Computed values

Mn2CoSn in F-43m
functional: HSE
net magnetic moment μ: 2.3 μB/atom
experiment: saturation moment per atom = 0.745 μB (polycrystal, 5 K, SQUID)

Ca2Au3Si in R-3m, on the lattice of Ca2Pd3Si
functional: GGA-PBEsol
electronic DOS in a window of about ±0.2 eV centered on the Fermi energy: 0.350 states/eV per atom

Pd2PtV in P4/mmm
functional: HISS
net magnetic moment μ: 0.4 μB/atom

CLa4S2Se in P2/m, in the unit cell of Y4CSeS2
functional: HSE
calculated VBM–CBM gap: 0.0 eV

AuNaTe in F-43m
functional: HSE
calculated VBM–CBM gap: 0.0 eV

Ga3B2P3Sb2 in R3m
functional: SCAN+rVV10
electronic DOS in a window of about ±0.2 eV centered on the Fermi energy: 0.108 states/eV per atom

CMgScSnTi in Pmmm, ε_[010] = +0.75%, uniaxial
functional: GGA-PBEsol
remark: without LO-TO splitting
maximum zone-center phonon frequency (no LO-TO splitting): 590 cm-1

AlNb2W in P4/mmm
functional: GGA-PBEsol
min. optical phonon freq. at Γ (imag. as negative): 149.4 cm-1
ab-plane electron-phonon resistivity at 300 K: 30.47 uOhm cm
300 K lattice-scattering resistivity along c: 49.98 uOhm cm
EPC constant λ: 0.482
electron MFP at 300 K: 3.861 nm

rocksalt hafnium nitride in Fm-3m, shear strain of +5.4% between the [110] and [001] directions
functional: r²SCAN
min. optical phonon freq. at Γ (imag. as negative): 484.4 cm-1
EPC constant λ: 0.930
electron MFP at 300 K: 4.538 nm

KAgO2 in C2/c, +1.5% biaxial strain in the (001) plane, other dimensions held
functional: DD-r2SCANH
calculated lowest direct band-gap energy E_dir: 4.333 eV

indium arsenate in I41/amd
functional: GGA-PBEsol
electron band mass: 0.23 m_0

zirconium diselenide in R-3m, pressure: 2 GPa
functional: HSE06+D3(BJ)
calculated VBM–CBM gap: 0.6 eV
experiment: ZrSe2 (C6 (CdI2 type), P-3m1) at ambient pressure: optical gap = 1.2 eV (298 K)